DFT results

Formula & Space group & Case & measured & Method & Remark & Cell volume per atom [Å³/atom] \\
\hline
K$_2$ZrPoO$_6$ & P4/mmm & P4/mmm ordered phase, 67% dissimilar pairs & - & PET-MAD-S 1.6 (machine-learned potential) & - & 14.1 \\
FeNb2S6 & Cc & - & - & rVV10 & - & 18.9 \\
Ti$_3$Te & Pm$\bar{3}$n & +2% strain applied along the [001] axis & - & MS-PBEl & - & 17.6 \\
Hf4BC3 & Pm-3m & +2.4% uniaxial strain along [111] & - & PET-MAD-S 1.6 (machine-learned potential) & - & 13.0 \\
C$_{20}$H$_8$S$_2$ & P2$_1$/c & under 2 GPa & C20H8S2 (P21/c) at ambient pressure: volume = 10.75 Å³/atom (173 K, diffraction) & HSE06+D3 & - & 9.7 \\
Zr2MnNi2 & Immm & - & - & MACE-MPA-0 (machine-learned potential) & - & 16.1 \\
SnGe$_2$S$_4$Te$_2$ & Cm & - & - & rVV10 & - & 24.8 \\
Pd2Sn3 & P63/mmc & -3% biaxial strain in the (10-10) plane & - & PBEsol & - & 20.7 \\
MgRuIrSn & F$\bar{4}$3m & - & - & PBEsol & - & 15.4 \\
Ti$_2$NbCo$_6$Ni$_3$ & R3m & (11$\bar{2}$0) plane strained biaxially by +1% & - & PBEsol & - & 11.4 \\
CrNi$_3$ & Pmmm & - & - & PBEsol & - & 10.5 \\
SrCuSF & P4/nmm & - & volume = 16.94 Å³/atom (diffraction) & r2SCAN & - & 16.8 \\
LaFeSi & P4/nmm & +1.5% biaxial strain in the (100) plane & - & r2SCAN & - & 20.5 \\
Pt$_3$Tl$_7$ & Im$\bar{3}$m & - & - & r2SCAN & - & 23.9 \\
SrCuTeO$_6$ & P$\bar{3}$1c & (0001) plane strained biaxially by +2.4% & - & PBEsol & - & 13.8 \\
C$_4$H$_3$N$_3$ & Pc & - & volume = 10.74 Å³/atom (158 K, diffraction) & r2SCAN+D3(BJ) & - & 10.4 \\
C$_8$H$_{24}$Al$_2$N$_2$ & P2$_1$/c & - & volume = 9.71 Å³/atom (293 K, diffraction) & r2SCAN+D4 & - & 8.9 \\
cinnabar CdTe & P3$_1$21 & - & CdTe (F-43m): volume = 34.01 Å³/atom (diffraction) & LDA & - & 29.5 \\
GeF$_4$ & C2/c & (010) plane strained biaxially by +2% & unstrained GeF4 (I-43m): volume = 16.50 Å³/atom (diffraction) & r2SCAN+D3(BJ) & - & 14.3 \\
Nb$_8$Co$_4$SnSb$_3$ & Cm & (100) plane strained biaxially by -2.4% & - & HSE06 & doubtful: the cell's symmetry or starting geometry may have kept it from a lower structure & 17.1 \\
Sc$_3$Cu$_2$Li & P4/mmm & - & - & WC & - & 17.6 \\
TaNbN & P4/nmm & - & - & PBEsol & - & 12.9 \\
TiNi$_4$Au & F$\bar{4}$3m & under 5 GPa & - & EAM (force field) & - & 12.6 \\
SrPt2PbGe & P4/nmm & - & - & PBEsol & - & 21.7 \\